Calculated properties

C2Si3 (space group Cm), -3.6% uniaxial strain along [100] by MACE-MPA-0 (machine-learned potential) → average volume per atom 11.9 Å^3/atom
Si3 Sn1 (space group P3m1) by LDA → average volume per atom 23.0 Å^3/atom
Ca2 Nb2 O7 (space group Cmc2₁) by PBEsol → average volume per atom 12.9 Å^3/atom [measured: Ca2 Nb2 O7 (Pna21): volume = 12.73 Å³/atom (293 K, diffraction)]
O3 Sn1 Zn1 (space group R32), pressure: 5 GPa by rigid-ion Morse (force field) → average volume per atom 10.8 Å^3/atom
Hf3TiO8 (space group I-42m), at 12 GPa by PBEsol → average volume per atom 10.2 Å^3/atom
rock-salt InSe (space group Fm-3m) by PBEsol → average volume per atom 24.5 Å^3/atom
Pb3C2Ge (space group Cm) by rSCAN → average volume per atom 22.6 Å^3/atom
Hf3 N4 Ti1 (space group R3̄m), ε_biax = +1.6% in the (101̄0) plane by PET-MAD-S 1.6 (machine-learned potential) → average volume per atom 11.3 Å^3/atom
GeTiO3 (space group Pm-3m) by PBEsol → average volume per atom 11.3 Å^3/atom
TiO2-II (space group Pbcn), -0.5% uniaxial strain along [001] by MACE-MPA-0 (machine-learned potential) → average volume per atom 10.6 Å^3/atom [measured: unstrained TiO2 (P42/mnm): volume = 10.41 Å³/atom (diffraction)]
Cs2LiPb3I9 (space group P-3m1) by PBE → average volume per atom 51.8 Å^3/atom
Ru3Ge2 (space group P-6m2) by LDA → average volume per atom 15.1 Å^3/atom
MgCdZn3S5 (space group R3m) by PET-OMat-S (machine-learned potential) → average volume per atom 21.9 Å^3/atom
Co1 Ni1 Pt2 Si2 (space group R3m), pressure: 20 GPa by PBEsol → average volume per atom 12.4 Å^3/atom
In4NPAs2 (space group Cm) by PET-OMAD-S (machine-learned potential) → average volume per atom 23.9 Å^3/atom
MgCdW2O6 (space group Pmn21) by PBEsol → average volume per atom 10.8 Å^3/atom
rhombohedral Bi (space group R-3m) by r2SCAN → average volume per atom 36.7 Å^3/atom [measured: volume = 35.39 Å³/atom (diffraction)]
Pb6 S3 Se2 Te1 (space group P4/mmm), pressure: 2 GPa by PBEsol → average volume per atom 27.0 Å^3/atom
Al1 Ga2 In1 Sb4 (space group Cm), pressure: 1.5 GPa by LDA → average volume per atom 28.9 Å^3/atom
NdYCo8Ga2 (space group P6/mmm) by PBE → average volume per atom 14.6 Å^3/atom
SnO (space group F-43m) by PBEsol → average volume per atom 19.4 Å^3/atom [measured: SnO (P4/nmm): volume = 18.13 Å³/atom (296 K, diffraction)]
Rh2O3(III)-type In₂O₃, ε_biax = -3% in the (001) plane by PET-MAD-S 1.6 (machine-learned potential) → average volume per atom 12.2 Å^3/atom [measured: unstrained In2O3 (R-3c): volume = 12.61 Å³/atom (diffraction)]
Ga2 Mg1 Sc2 (space group P4/mbm), ε_biax = +0.5% in the (001) plane by PET-OMat-S (machine-learned potential) (remark: doubtful: it relaxed to a cell whose proportions differ from the given one's by over 8%) → average volume per atom 20.1 Å^3/atom [measured: unstrained Ga2 Mg1 Sc2 (P4/mbm): volume = 20.07 Å³/atom (293 K, diffraction)]
O2 Sc2 Te1 (space group I4/mmm), -2% uniaxial deformation along [001] by PBE → average volume per atom 16.2 Å^3/atom